Simulation summary

Compound & Symmetry & Case & experimental value & Functional & Remark & Result \\
\hline
Hf$_{2}$IrAgSn$_{2}$ & R3m, #160 & vanadium substitutional on Hf (4-fold site), 1 out of 8 & - & DFT-LDA & doubtful & net spin magnetic moment per cell 1.001 μB; max. atomic spin moment m$_{s}$ 1.242 μB \\
ordered Ta$_{0.75}$Nb$_{0.25}$C(010) & C2/m, #12 & 4.7 Å thick film & - & r2SCAN meta-GGA & - & density of states N(E) averaged over approximately E$_{F}$ ± 0.2 eV 0.539 states/eV per atom \\
alpha-mercury diiodide & P4$_{2}$/nmc, #137 & - & band gap 2.13 eV (tetragonal, 300 K, direct) & LDA (VWN) & - & calculated band-gap energy 1.0 eV \\
InGaSe2 & - & sheet & - & HSE06@PBE & doubtful & electron affinity (EA) 4.4 eV \\
Al2B3As5 & Cm & S substituting for As (site 4 of 5), 1 in 15 & - & SevenNet-0 (machine-learned potential) & - & substitutional energy 0.3 eV \\
mercury(II) telluride & - & slab cut parallel to the (110) plane, approximately 12 Å thick, with S on the outermost Te sites & - & revTPSS & - & electron affinity (EA) 5.0 eV \\
ScIn$_{3}$O$_{6}$ & R3, #146 & Ti substitutional on Sc, 1 out of 4 & - & PET-OMat-S (machine-learned potential) & - & substitutional energy 1.1 eV \\
CoPt$_{2}$Al$_{2}$ & Imm2, #44 & - & - & GGA-PBE & - & cell volume per atom 14 Å³ per atom \\
Sc$_{2}$Pb & - & slab cut parallel to the (10$\bar{1}$0) plane, approximately 9 Å thick, with Y on the outermost Sc sites & - & GGA-PBEsol & - & density of states N(E) averaged over approximately E$_{F}$ ± 0.2 eV 1.543 states/eV per atom \\
anhydrous magnesium sulfate & Cmcm, #63 & - & - & DFT-LDA & - & orientationally averaged effective hole mass (harmonic average) 2.553 m₀ \\
W$_{2}$Mo$_{2}$Se$_{7}$Te & P3m1, #156 & neutral vacancy on the Se sublattice (site 5 of 7), 36-atom cell, μ$_{i}$ = μ$_{i}$(pure element) & - & DFT-LDA & doubtful: it includes the strain energy of another functional's geometry & defect formation energy 3.4 eV \\
tetragonal zirconium(IV) oxide & - & Nb substitutional on Zr, 1 out of 8 & undoped ZrO2 (tetragonal, P42/nmc): band gap 5.8 eV & HSE03 & - & calculated widest gap in the density of states around E$_{F}$ 3.307 eV; calculated HOMO-LUMO gap 1.195 eV; net spin magnetic moment per cell 1 μB; max. atomic spin moment m$_{s}$ 0.846 μB \\
ZnBi & Pbca & (010) surface, 8.1 Å film & - & GGA-PBE & - & electron affinity (EA) 4.0 eV \\
In$_{2}$AlSb$_{3}$ & P3m1, #156 & neutral vacancy on the In sublattice (site 1 of 4), 36-atom cell, μ$_{i}$ = μ$_{i}$(pure element) & - & GGA-PBE & doubtful & defect formation energy 2.1 eV \\
indium metal(001) & I4/mmm, #139 & 9.0 Å thick film & bulk In (I4/mmm): band gap 0 eV (a metal, no gap) & DFT-LDA & - & calculated band-gap energy 0.0 eV \\
GeCr$_{2}$SiTe$_{6}$ & R3, #146 & nanosheet, 1 monolayer & - & r2SCAN meta-GGA & doubtful: it includes the strain energy of another functional's geometry & ΔH$_{f}$ -0.3 eV per atom \\
PtNiGe$_{2}$ & P2$_{1}$/m, #11 & - & - & GGA-PBEsol & - & min. internuclear distance 2.327 Å \\
Ru$_{2}$Co$_{3}$Si$_{5}$(110) & P4/mmm, #123 & 4.1 Å thick film & - & r2SCAN meta-GGA & - & density of states N(E) averaged over approximately E$_{F}$ ± 0.2 eV 0.610 states/eV per atom \\
zinc-blende GaSb & F-43m & (110) surface, 12.8 Å film & bulk GaSb (zinc blende, F-43m): band gap 0.72 eV (300 K, optical absorption) & DFT-LDA & - & calculated band-gap energy 0.3 eV \\
ordered Ga$_{0.4}$Al$_{0.6}$As(11$\bar{2}$0) & Cm, #8 & 8.0 Å thick film & - & r2SCAN meta-GGA & - & surface energy γ 0.8 J/m^2 \\
Al$_{3}$PSb$_{2}$ & Imm2, #44 & - & - & r2SCAN meta-GGA & - & calculated widest gap in the density of states around E$_{F}$ 1.143 eV; calculated HOMO-LUMO gap 1.143 eV \\
AgCu$_{2}$Sn & P$\bar{6}$m2, #187 & - & - & GGA-PBEsol & - & density of states N(E) averaged over approximately E$_{F}$ ± 0.4 eV 0.415 states/eV per atom \\
ordered Ge$_{0.5}$Si$_{0.5}$C & P3m1, #156 & neutral antisite Ge on the C sublattice (next to 4 Si), 32-atom supercell & - & GGA-PBEsol & - & calculated HOMO-LUMO gap 0.139 eV \\
diantimony triselenide & - & neutral vacancy on the Se sublattice (site 2 of 3) in a sheet, 30-atom supercell & - & HSE06@PBE & doubtful & electron affinity (EA) 4.2 eV \\